formula & symmetry & method & cell volume per atom [A^3/atom] & observed \\
\hline
tetragonal Mg4OF6 & P42/nmc, no. 137 & DFT-PBEsol & 10.3 & - \\
BaHfS3 & P3m1 & DFT-PBEsol & 24.4 & - \\
rhombohedral ordered Sn0.25Ge0.75 & R3m, no. 160 & DFT-PBEsol & 25.8 & - \\
monoclinic AgPS3 & C2/m, no. 12 & PET-OMat-S (machine-learned potential) & 24.9 & volume = 21.13 Å³/atom (diffraction) \\